First-principles data

crystal; symmetry; system; functional; remark; ΔEf [eV atom⁻¹]; experimental value
C1 O2 Si2; I-4m2; -; PBE+D3(BJ); -; -1.58; -
Ga2 La1 O6 Y1; R32; -; MACE-MPA-0 (machine-learned potential); -; -2.81; -
Al3 Ga3 In2 N8; Pm; -; PBE; doubtful: it includes the strain energy of another functional's geometry; -0.63; -
Cs1 Rb1 S3; Cmc2_1; -; SevenNet-l3i5 (machine-learned potential); -; -0.83; -
hexagonal perovskite RbNiCl3; -; -; PBE; -; -1.23; -
Bi1 Sb1 Se1 Te2; P2/m; two-dimensional crystal, number of layers: 1; MS2; doubtful: it includes the strain energy of another functional's geometry; -0.20; -
Na3LiGa4S8; P-4; -; PBEsol; -; -0.97; -
tetragonal perovskite SrHfO3; -; -; SCAN; doubtful: it includes the strain energy of another functional's geometry; -3.76; SrHfO3 (Pnma): formation enthalpy -1784 kJ/mol (298 K, Kubaschewski's thermochemical tables)